Compound	Symmetry	System	lab value	Theory	Remark	Result
orthorhombic Ta₂NbSi₆	C222	ε_biax = +2% in the (001) plane, all other strains zero	-	WC	doubtful: the average over energy may be far from the value at the Fermi level itself, and can even change the other way	DOS within ~0.2 eV of E_F 0.363 states/eV per atom
CsCl-type SiRu	Pm3̄m	-	-	DFT (LDA)	doubtful	DOS within ~0.2 eV of E_F 0.116 states/eV per atom
wurtzite magnesium oxide	-	-3% equibiaxial strain in (112̄0)	unstrained MgO (rock-salt, Fm-3m): band gap = 7.8 eV (approximate)	WC	-	calculated minimum direct energy gap 3.380 eV
antiperovskite Ca₃PbO	-	-	-	SevenNet-0+D3(BJ) (machine-learned potential)	-	E_form -1.67 eV atom⁻¹
orthorhombic Au₇Ag	Pmmm	+1.5% axial strain along [001] at fixed cross-section	-	EAM (force field)	-	strain energy 2.033 meV/atom; tension-positive uniaxial stress 2.509 GPa
monoclinic IrNi₃Si₄	Cc	+1.6% [001] uniaxial strain	-	WC	-	DOS within ~0.4 eV of E_F 0.276 states/eV per atom
PdReSe2Te2	Pm	-	-	r2SCAN+rVV10	-	mean distance between the palladium site and the 6 closest atoms 2.646 Å
MgCdZn2O4	Pm	-	-	HSE06@PBE	-	calculated minimum direct energy gap 2.404 eV
tetragonal HfZn₂Ge	P4/mmm	-	-	DFT (LDA)	-	E_form -0.36 eV atom⁻¹
trigonal Cu₂GaAlO₄	P3̄m1	-	-	DFT-PBEsol	-	unit cell dimension a 2.912 Å; unit-cell edge length c 11.37 Å; density 5.726 g/cc; mean nearest-neighbour distance 1.875 Å
orthorhombic InGa₂AlSb₄	Pmm2	-0.75% equibiaxial strain in (100)	-	DFT-PBEsol	-	strain energy 1.154 meV/atom; average in-plane stress (σ_xx + σ_yy)/2 (tensile > 0) -0.781 GPa
orthorhombic AlBAs₂	I2₁2₁2₁	-2% [001] uniaxial strain	-	DFT-r2SCAN	-	maximum first-shell bond length around arsenic 2.138 Å; mean lateral strain ε_lat 0.560 %
ideal beta-cristobalite silica	-	-1.2% [001] uniaxial strain	unstrained SiO2 (β-cristobalite, Fd-3m): density = 2.2 g/cm³	DFT-PBE	-	density 1.923 g/cc; mean nearest-neighbour distance 1.615 Å; shortest O–X distance (X in the first shell) 1.615 Å; maximum first-shell bond length around oxygen 1.615 Å; mean lateral strain ε_lat 0.488 %
hexagonal B₂NP	P6̄m2	-	-	SevenNet-l3i5+D3(BJ) (machine-learned potential)	doubtful: it relaxed to a cell whose proportions differ from the given one's by over 8%	elastic modulus C44 4.44 GPa
tetragonal ordered SnS₀.₅Se₀.₅	P4/mmm	+1.6% axial strain along [100] at fixed cross-section	-	WC	-	strain energy 2.001 meV/atom; tension-positive uniaxial stress 1.491 GPa
monoclinic HfVO₄	P2₁/c	+0.8% [010] uniaxial strain	-	DFT-PBEsol	-	unit cell dimension a 5.499 Å; lattice parameter b 4.729 Å; unit-cell edge length c 5.519 Å; density 7.388 g/cc; mean nearest-neighbour distance 1.937 Å; shortest O–X distance (X in the first shell) 1.902 Å
trigonal TaSbCl	P3m1	under 6 GPa pressure	-	vdW-DF-cx	-	DOS within ~0.2 eV of E_F 0.425 states/eV per atom; ⟨v_F⟩ 5.543 10⁵ m/s
trigonal ordered In₀.₅Al₀.₅N	P3m1	-	In0.5Al0.5N (alloy, wurtzite, P63mc): optical gap = 2.56 eV (film, sputtered on sapphire, degenerate n-type 10^20-10^21 cm-3, Burstein-Moss shifted)	DFT-PBE	-	calculated minimum direct energy gap 0.875 eV
wurtzite magnesium sulfide	P6₃mc	initial space group Cmc21	MgS (Fm-3m): formation enthalpy = -347 kJ/mol (298 K)	MACE-MPA-0 (machine-learned potential)	-	E_form -1.43 eV atom⁻¹
orthorhombic InSbPAs	Pmm2	-1.5% equibiaxial strain in (010)	-	PET-OMAD-S (machine-learned potential)	-	volume 21.7 Å³ per atom
gallium telluride (GaTe)	-	freestanding sheet	-	HSE06@PBE	-	calculated bandgap 2.18 eV
rhombohedral GeSi₁₃	R3m	+2.4% equibiaxial strain in (0001)	-	DFT-PBEsol	-	unit cell dimension a 3.945 Å; unit-cell edge length c 65.34 Å; density 2.477 g/cc; mean nearest-neighbour distance 2.361 Å; shortest Ge–X distance (X in the first shell) 2.405 Å; maximum first-shell bond length around germanium 2.411 Å
ZrSnSe₄	-	freestanding sheet	-	PBE+rVV10L	-	vacuum work function 5.89 eV
CsCl-type RbBr	Pm-3m	+0.75% uniaxial strain along [110]	RbBr (Fm-3m): highest zone-centre phonon = 88 cm⁻¹ (film, far-infrared transmission)	DFT-PBEsol	without LO-TO splitting	highest phonon wavenumber at q = 0 (without LO–TO splitting) 78 cm^-1